First-principles data

## ordered ZrSe0.75S1.25 in P1, no. 1
r²SCAN+D3(BJ) results
atomic volume: 21.4 Å^3/atom

## L11 CuNi in R-3m, no. 166
PBEsol results
atomic volume: 10.7 Å^3/atom

## 1T-SnSe2 in P-3m1
PBE+D3 results
atomic volume: 26.5 Å^3/atom
lab value: volume 25.73 Å³/atom (diffraction)

## NiCoGe2 in Pmc21, no. 26
LDA results
atomic volume: 12.5 Å^3/atom

## delta-titanium mononitride
PBEsol results
atomic volume: 9.4 Å^3/atom
lab value: volume 9.51 Å³/atom (diffraction)

## indium (In) in Im-3m, no. 229
CHGNet 0.3.0 (machine-learned potential) results
atomic volume: 28.1 Å^3/atom
lab value: In (I4/mmm): volume 26.14 Å³/atom (diffraction)

## SnGe2S2Te in P3m1, no. 156
PET-OMAD-S (machine-learned potential) results
atomic volume: 23.0 Å^3/atom

## GaInO3 in R-3, no. 148
PET-OMat-S (machine-learned potential) results
atomic volume: 11.6 Å^3/atom
lab value: GaInO3 (P63/mmc): volume 11.42 Å³/atom (diffraction)

## bismuth(III) telluride (Bi2Te3) in R-3m, no. 166
SevenNet-0+D3(BJ) (machine-learned potential) results
atomic volume: 33.5 Å^3/atom
lab value: volume 33.87 Å³/atom (diffraction)

## diamond-cubic germanium
PBE results
atomic volume: 24.0 Å^3/atom
lab value: volume 22.63 Å³/atom (298 K, diffraction)

## Bi2SbAsSeTe5 in Pm, no. 6
PET-MAD-S 1.6+D3(BJ) (machine-learned potential) results
atomic volume: 31.8 Å^3/atom

## TiIrO4 in Cmmm
PBE results
atomic volume: 10.8 Å^3/atom

## ZnFe2Ge in P4/mmm, no. 123
PET-OMat-S (machine-learned potential) results
atomic volume: 12.1 Å^3/atom

## gold (Au) in Fm-3m, no. 225
MS2 results
atomic volume: 17.2 Å^3/atom
lab value: volume 16.88 Å³/atom (293 K, diffraction)

## Ta2AlLaO8 in Cm, no. 8
MACE-MPA-0 (machine-learned potential) results
atomic volume: 14.8 Å^3/atom

## AuW3 in Fm-3m, no. 225
PET-OMat-S (machine-learned potential) results
atomic volume: 16.6 Å^3/atom